Simulation summary

HSE06 run on orthorhombic MgScInSi in Pmmm, orthorhombic finished: volume = 19.5 Å³ per atom
r²SCAN run on NiCr2SnO6 in R3 finished: volume = 10.3 Å³ per atom
PBEsol run on tetragonal PdAuAgSn in I-4m2, tetragonal finished: volume = 17.3 Å³ per atom
r²SCAN run on cubic Zn7P in Fm-3m, cubic finished: volume = 14.5 Å³ per atom
LDA run on rhombohedral Zn3S2Se in R3m, rhombohedral, +3% biaxial strain in the (0001) plane finished: volume = 20.8 Å³ per atom
vdW-DF-cx run on cubic V6PtNi in Pm-3, cubic finished: volume = 13.0 Å³ per atom
r²SCAN run on Tl2InH3F6 in C2/m finished: volume = 19.2 Å³ per atom
HISS run on rhombohedral MnPtBr6 in R-3, rhombohedral finished: volume = 26.4 Å³ per atom
PET-OMat-S (machine-learned potential) run on hcp Cd, at 6 GPa finished: volume = 20.3 Å³ per atom [expt.: Cd (P63/mmc) at ambient pressure: volume 21.59 Å³/atom (diffraction)]
SCAN+rVV10 run on monoclinic CuGaTeS in Cc, monoclinic finished: volume = 22.2 Å³ per atom
PET-OMat-S (machine-learned potential) run on tetragonal MgZn2S3 in I-4m2, tetragonal, at 3 GPa finished: volume = 20.3 Å³ per atom
rVV10 run on Ni2GeO6 in C2/m finished: volume = 10.5 Å³ per atom
PBEsol run on triclinic Mg2ZnCd3S2Se4 in P1, triclinic finished: volume = 25.2 Å³ per atom
HSE06 run on trigonal ErSc3In2N6 in P3m1, trigonal finished: volume = 12.1 Å³ per atom
r²SCAN run on MgCd4Se5 in R3m finished: volume = 28.3 Å³ per atom
PBEsol run on CdEr3N in Pm-3m finished: volume = 21.6 Å³ per atom
r²SCAN run on trigonal SrCa2Sb2 in P-3m1, trigonal finished: volume = 36.7 Å³ per atom
r²SCAN run on tetragonal CaCo2Ge2 in I4/mmm, tetragonal finished: volume = 15.9 Å³ per atom
r2SCAN+D3(BJ) run on tetragonal HfSe in P4/nmm, tetragonal finished: volume = 19.5 Å³ per atom
CHGNet 0.3.0 (machine-learned potential) run on tetragonal CrO in P4_2/mmc, tetragonal (remark: not the ground state) finished: volume = 12.7 Å³ per atom
PET-OMAD-S (machine-learned potential) run on monoclinic MgSn2HgS4 in P2/m, monoclinic finished: volume = 21.2 Å³ per atom
r²SCAN run on trigonal TaNbSi2C4 in P3m1, trigonal finished: volume = 12.3 Å³ per atom
BEEF-vdW run on Ba4SeS2Te in Pmmm finished: volume = 37.7 Å³ per atom
r²SCAN run on hexagonal MgZn2Se3 in P6_3mc, hexagonal finished: volume = 23.9 Å³ per atom